{"compound": "Na3NbS2Se2", "space_group": "Fmm2", "system": "neutral Nb vacancy defect (Vac_Nb), pure-element reservoirs, 32-atom supercell", "method": "DFT-PBEsol", "defect formation energy [eV]": 4.1}
{"compound": "ZrS2", "space_group": "C2/m", "system": "Se atom occupying a S lattice site (Se_S) (site 2 of 3), 4.17% Se substitution", "method": "DFT-r2SCAN", "theoretical maximum gap around the Fermi energy [eV]": 1.275, "theoretical E_gap (HOMO-LUMO) [eV]": 1.275, "experiment": "undoped ZrS2 (1T octahedral layered, P-3m1): band gap = 1.68 eV"}
{"compound": "CdBiSb", "space_group": "P3m1", "method": "DFT (LDA)", "remark": "doubtful", "Fermi velocity averaged over the Fermi surface [10⁵ m/s]": 7.973}
{"compound": "TiCo3", "system": "slab cut parallel to the (0001) plane, ca. 8 Å thick, outermost titanium exchanged for tantalum", "method": "DFT-PBEsol", "work function φ [eV]": 5.1}
{"compound": "Ba2CuZn3Sn4", "space_group": "C222", "method": "BEEF-vdW", "density of states within about 0.4 eV of the Fermi energy [states/eV per atom]": 0.333}
{"compound": "SrRuO3", "space_group": "R-3c", "method": "DFT-r2SCAN", "lattice parameter a [Å]": 5.598, "c [Å]": 13.41}
{"compound": "Al5As3Sb2", "space_group": "Cm", "system": "(010)-oriented surface, 8.3 Å slab", "method": "DFT-HSE06", "VBM depth below vacuum [eV]": 5.6}
{"compound": "antiperovskite Na3SeH", "method": "DFT-HSE06", "theoretical bandgap energy [eV]": 3.8}